Simulation summary

Compound  Space group  System  Theory  Remark  Result  measured
Mg3Zn2Sn  P4/mmm  neutral Zn-on-Sn antisite, 54-atom cell  r²SCAN  -  density of states within about 0.4 eV of the Fermi level 0.325 states/eV per atom  -
V<sub>2</sub>W<sub>3</sub>CN<sub>4</sub>  #156  neutral vacant tungsten site (site 3 of 3), supercell size: 40 atoms, reference: pure elements  r²SCAN  -  defect formation energy -1.70 eV  -
HfCu<sub>2</sub>  #191  -  vdW-DF3-opt2  doubtful: it includes the strain energy of another functional's geometry  energy of formation -0.18 eV per atom  -
TiHf<sub>2</sub>NbC<sub>4</sub>(11-20) surface  #160  6.4 Å thin film  GGA-PBEsol  -  surface energy 3.69 J/m²  -
Na4Y2ScInSe8  C2/m  -  DFT-LDA  doubtful: it includes the strain energy of another functional's geometry  energy of mixing from Na2YScSe4 and Na2YInSe4 in the P2/m structure 4.997 meV/atom  -
Ag<sub>2</sub>ZnGeSe<sub>4</sub>  #82  chlorine substitutional on selenium, 1-in-16 replacement  r²SCAN  -  substitution energy 0.06 eV  -
LaFeSi<sub>2</sub>(001) surface  #63  8.0 Å thin film  GGA-PBEsol  -  density of states within about 0.2 eV of the Fermi level 0.770 states/eV per atom; spin polarisation near the Fermi level -38.94 %; largest spin moment on one atom 1.682 μB  -
SrPd<sub>2</sub>SnAs  #67  lead substitutional on arsenic, 1-in-6 replacement  r²SCAN-L  doubtful: it includes the strain energy of another functional's geometry  substitution energy 0.74 eV  -
cubic BAs  F-43m  P substituting for B, 1 in 27  HSE  -  calculated widest gap near the Fermi level 1.115 eV; calculated gap between filled and empty levels 0.000 eV  undoped BAs (zincblende, F-43m): band gap 1.82 eV
KMnF3  P21/m  -  HSEsol  not the ground state  calculated band gap 3.74 eV  -
LaYBi<sub>2</sub>(11-20) surface  #166  6.8 Å thin film  r²SCAN+SOC  -  work function 3.47 eV  -
Ca<sub>2</sub>SnGeSe<sub>4</sub>  #10  lithium substitutional on germanium, 1-in-4 replacement  r²SCAN+SOC  doubtful: it includes the strain energy of another functional's geometry  substitution energy -2.03 eV  -
CrIr  P-6m2  (11-20) surface, 12.0 Å film  r²SCAN+rVV10  -  calculated band gap 0.00 eV  -
WTe2  Pmn21  sheet, 1 layer  rVV10  -  work function 4.60 eV  WTe2 (Pmn21): work function 4.9 eV ((001) face, laser ARPES)
CaPb  P4/mmm  (110) surface, 15.1 Å film  HSE  -  density of states within about 0.2 eV of the Fermi level 0.440 states/eV per atom  -
Pt<sub>2</sub>NiCu<sub>3</sub>(001) surface  #141  5.5 Å thin film  r²SCAN+rVV10  doubtful: the cells may be in different spin or electronic states, so their differences needn't come from the stated change  surface energy 2.16 J/m²  -
Pd<sub>5</sub>AgSe  #123  -  GGA-PBEsol  -  density of states within about 0.4 eV of the Fermi level 0.547 states/eV per atom  -
GdTe3  Cmcm  sheet, 1 layer  HSE03  -  calculated band gap 0.00 eV  -
Al2B4N5P  P1  S substituting for N (site 2 of 3), 1 in 15  DFT-LDA  doubtful: the moment doesn't fit the electron count, so bands are partly filled on this k-mesh  net spin moment of the cell 0.704 μB; largest spin moment on one atom 0.177 μB  -
ordered GaP<sub>0.75</sub>As<sub>0.25</sub>  #17  tellurium substitutional on arsenic, 1-in-4 replacement  DFT-LDA  doubtful: it includes the strain energy of another functional's geometry  substitution energy 1.10 eV  -
Ta<sub>4</sub>VGe<sub>3</sub>  #15  neutral germanium antisite on the tantalum site, supercell size: 32 atoms, reference: pure elements  PET-MAD-S 1.6 (machine-learned potential)  -  defect formation energy 2.11 eV  -
φ-AgIn<sub>2</sub>  -  nickel substitutional on silver, 1-in-8 replacement  GGA-PBEsol  -  density of states within about 0.4 eV of the Fermi level 0.388 states/eV per atom  -
KMgSbCl<sub>6</sub>(11-20) surface  #149  6.7 Å thin film  GGA-PBEsol  -  electron affinity 3.63 eV  -
ScMnAsO  #129  neutral vacant oxygen site, periodic cell with 32 atoms  r²SCAN  -  mean outward shift of the defect site's first shell of neighbours 0.153 Å; largest shift of a host atom 0.154 Å  -
Ge4Sb2Te7  R-3m  neutral Ge vacancy (site 2 of 2), 52-atom cell, from the pure elements  PET-MAD-S 1.6 (machine-learned potential)  doubtful: it includes the strain energy of another functional's geometry  defect formation energy -0.20 eV  -
SrGeN2  I-42d  (110) surface, 4.0 Å film  GGA-PBEsol  -  electron affinity 2.39 eV  -
MgRh<sub>2</sub>Zn<sub>2</sub>  -  (100)-oriented film, ~14 Å thick, indexed on the ordered crystal's axes  vdW-DF-cx  -  work function 3.80 eV  -
MgSn2O5  Cmc21  -  GW (G0W0@r²SCAN)  -  calculated widest gap near the Fermi level 4.000 eV; calculated gap between filled and empty levels 4.000 eV  -
HoAuPb  F-43m  (110) surface, 4.8 Å film  PBEsol+SOC  -  work function 3.64 eV  -
NiAs-type titanium monosulphide  -  tin substitutional on titanium, 1-in-18 replacement  r²SCAN+SOC  -  density of states within about 0.4 eV of the Fermi level 0.663 states/eV per atom  -
Ta<sub>3</sub>AlB<sub>8</sub>  #191  neutral tantalum antisite on the aluminum site, supercell size: 48 atoms, reference: pure elements  MACE-MPA-0 (machine-learned potential)  -  defect formation energy -1.70 eV  -
Na<sub>2</sub>HgF<sub>4</sub>  #12  -  SevenNet-0 (machine-learned potential)  -  shear modulus (Hill average) 11.12 GPa; Young's modulus (Hill average) 30.50 GPa; Poisson's ratio (Hill average) 0.371; longitudinal speed of sound in a polycrystal 3.335 km/s; transverse speed of sound in a polycrystal 1.510 km/s; elastic Debye temperature 202.5 K  -